Computed values

With r2SCAN, we obtain for the (110) face of magnesium chromate(VI) (Cmcm, orthorhombic) (outermost layer O, subsurface Cr and 2 O) a surface energy of 0.86 J/m².

With HSE06, we obtain for Zr on Pr's site in Pr2(HPO3)3·H2O (P21/c) (site 4e at 0.09 0.21 0.46) (remark: 4f levels left out) a transition level above valence band (+1/0) of 4.95 eV, a transition level below conduction band (+1/0) of 2.48 eV, a transition level above valence band (0/-1) of 6.57 eV and a transition level below conduction band (0/-1) of 0.86 eV.

Calculations on P vacancy in MgPSeS2 (C2/m) with r²SCAN+rVV10 with HSE06 band edges yield an emission width at 300 K (hole capture at charge -1) of 0.52 eV.

With HSE06, we obtain for monoclinic caesium tin chloride (001) (P2_1/c, monoclinic) (outermost layer Cl, subsurface Sn, from the bulk band edges) an electron affinity of 2.92 eV. As measured, CsSnCl3 (Pm-3m) has an electron affinity of 3.47 eV (film, IPES aligned with DFT DOS).

Calculations on CsCl-type SmTl (110) (outermost layer SmTl, subsurface SmTl) with r2SCAN yield a work function of 3.48 eV.

Calculations on substitutional carbon on the oxygen site in Cd2P6O17 (P2_1/c, monoclinic) (site 2a at 0 0 0) with HSE06 (remark: By its imaginary polar vibration the perfect crystal would distort at 0 K, and these numbers are for the undistorted form) yield a transition level above valence band (-1/-2) of 4.94 eV and a transition level below conduction band (-1/-2) of 1.51 eV.

With HSE06, we obtain for the (100) face of Mg6MnS8 (magnesium manganese sulfide) (Fm-3m, cubic) (outermost layer Mg2MnS4, subsurface S, from the bulk band edges) an electron affinity of 4.91 eV.

Calculations on substitutional tellurium on the bismuth site in Ba4Bi2O (barium bismuth oxide) (I4mm, tetragonal) (site 2a at 0 0 0.53) with r²SCAN+rVV10 with HSE06 band edges yield a transition level below conduction band (+1/0) of 0.01 eV.

With r2SCAN, we obtain for a random alloy of Ni3Ge0.25Ga0.75 (Pm-3m) a mean sizes of spin moments in atomic spheres (Ni) of 0.33 μB.

With r²SCAN with HSE06 band edges, we obtain for the oxygen self-interstitial in Rh2O3(II)-type gallium sesquioxide a transition level above valence band (+2/+1) of 1.08 eV, a transition level below conduction band (+2/+1) of 3.22 eV, a transition level above valence band (+1/0) of 1.24 eV, a transition level below conduction band (+1/0) of 3.05 eV, a transition level above valence band (0/-2) of 3.43 eV and a transition level below conduction band (0/-2) of 0.86 eV.

Calculations on the (100) surface of CaMoSiO5 (C2/c) (ending in O over O and CaMoSiO, from the bulk band edges) with HSE06 yield an ionization potential of 5.16 eV.

Calculations on a substitutional silicon dopant neighboring a substitutional aluminum dopant in diamond-cubic germanium with HSE06 yield a binding energy (positive if they attract) (Al_Ge(-1) + Si_Ge(0) → Al_Ge–Si_Ge(-1)) of -0.04 eV.

With r²SCAN with HSE06 band edges, we obtain for substitutional lanthanum on the strontium site in Sr6ZrO8 (strontium zirconium oxide) (Fm-3m, cubic) (remark: further charges may be stable) a unpaired electrons (charge +1) of 0.00 and a unpaired electrons (charge 0) of 1.

Calculations on PbGa2ZrCl8 (lead gallium zirconium chloride) (P2/m, monoclinic) with r²SCAN+rVV10 yield an energy above hull of 100 meV/atom, a cohesive energy of 3.62 eV/atom, a density of 3.38 g/cm³ and a formation energy with spin-orbit coupling of -1.454 eV/atom.

Calculations on intermetallic Pr2Pd2In (100) (P4/mbm, tetragonal) (outermost layer a half layer of In, subsurface Pd) with r2SCAN yield an outer atoms move out from slab middle (In) of -0.33 Å.

Calculations on V on Ge's site in Na8GeAs4 (Fd-3m) with HSE06 yield a transition level above valence band (+1/0) of 0.68 eV and a transition level below conduction band (+1/0) of 0.02 eV.

With RPA+ on HSE06's orbitals, we obtain for interstitial potassium diffusion in bixbyite diindium trioxide (q=+1) (remark: this method missed its lab check) a migration barrier (in all three dimensions) of 1.99 eV.

With r2SCAN, we obtain for the (10-12) face of LaPdP (lanthanum palladium phosphide) (P6_3/mmc, hexagonal) (outermost layer PdP, subsurface 2 La) a surface energy of 1.03 J/m².

Calculations on hydrogen in an interstitial position neighboring substitutional nitrogen on the oxygen site in monoclinic zirconium(IV) oxide with HSE06 yield a binding energy (positive if they attract) (N_O(+1) + H_i(+1) → N_O–H_i(+2)) of 0.75 eV, a binding energy (positive if they attract) (N_O(-1) + H_i(+1) → N_O–H_i(0)) of 0.78 eV and a binding energy (positive if they attract) (N_O(-1) + H_i(-1) → N_O–H_i(-2)) of -0.16 eV.

With r2SCAN, we obtain for B2 ScPt (111) (Pm-3m, cubic) (outermost layer a half layer of Pt, subsurface Sc) a tensile surface stress averaged over directions of 1.9 N/m.

With PBE0, we obtain for substitutional indium on the hafnium site neighboring substitutional barium on the hafnium site in monoclinic hafnium(IV) oxide (P2_1/c, monoclinic) (remark: the host may rearrange around Ba_Hf–In_Hf(-1)) a transition level above valence band (-1/-3) of 2.47 eV.

Calculations on a substitutional nitrogen dopant neighboring a substitutional germanium dopant in elemental silicon-I with r2SCAN yield a lowest energy found relative to the nearest pair (charge +1, 3.85 Å apart) of 0.00 eV, a lowest energy found relative to the nearest pair (charge +1, 4.52 Å apart) of 0.03 eV and a lowest energy found relative to the nearest pair (charge +1, 5.45 Å apart) of 0.02 eV.

Calculations on a self-trapped electron polaron in antimony orthophosphate (P2_1/m, monoclinic) with r²SCAN+rVV10 yield a trapping energy of 1.00 eV, a level below conduction band of 2.83 eV, a distortion energy of 1.83 eV and a hopping barrier of 0.50 eV.

Calculations on ScHCl (R-3m, rhombohedral) with r²SCAN+rVV10 yield an exfoliation energy of 15.3 meV/Å², an exfoliation energy of 27 meV/atom, a layer states at Fermi level of 0.19 per eV per atom, a layer band overlap of 0.36 eV and a layer work function of 3.75 eV.

Calculations on substitutional chlorine on the oxygen site in La2W2O9 (lanthanum tungsten oxide) (P-1, triclinic) (site 2i at 0.23 0.82 0.09) with r²SCAN with HSE06 band edges (remark: further charges may be stable) yield a unpaired electrons (charge +1) of 0.00 and a unpaired electrons (charge 0) of 1.

Calculations on substitutional germanium on the lanthanum site neighboring substitutional fluorine on the oxygen site in hexagonal lanthanum sesquioxide with r2SCAN yield a transition level above valence band (+2/0) of 2.59 eV.

Calculations on Co on Zn's site in CaZn2Sb2 (P-3m1) (in the growth that favours it most) with r²SCAN+rVV10 with HSE06 band edges (remark: further charges may be stable) yield a formation energy with Fermi level in mid gap of 0.63 eV.

With DD-RSH-CAM, we obtain for substitutional fluorine on the oxygen site in indium(II) oxide (I4/mmm, tetragonal) a transition level above valence band (+1/0) of 2.32 eV and a transition level below conduction band (+1/0) of 0.02 eV.

With r2SCAN, we obtain for intermetallic Pt3Cd (110) (Cmmm, orthorhombic) (outermost layer PtCd, subsurface 2 Pt and, on the other side, outermost layer 2 Pt, subsurface PtCd) a mean surface energy of 1.37 J/m² and a mean tensile surface stress averaged over directions of 3.8 N/m.

With r2SCAN, we obtain for a randomly mixed alloy of MnCoGe0.25Si0.75 (Pnma, orthorhombic) a mean sizes of spin moments in atomic spheres (Mn) of 3.41 μB, a mean sizes of spin moments in atomic spheres (Co) of 0.82 μB, a mean sizes of spin moments in atomic spheres (Si) of 0.10 μB and a mean sizes of spin moments in atomic spheres (Ge) of 0.09 μB.

Calculations on Si on Al's site in Cu2InAlSe4 (I-42m) with r²SCAN with HSE06 band edges yield a transition level above valence band (+1/0) of 1.16 eV and a transition level below conduction band (+1/0) of 0.02 eV.

With r²SCAN+rVV10 with HSE06 band edges, we obtain for Mg vacancy in BaMg2Sb2 (P-3m1) (in the growth that favours it most) a formation energy with Fermi level at valence band top (charge -1) of 2.47 eV and a formation energy with Fermi level at valence band top (charge -2) of 2.76 eV.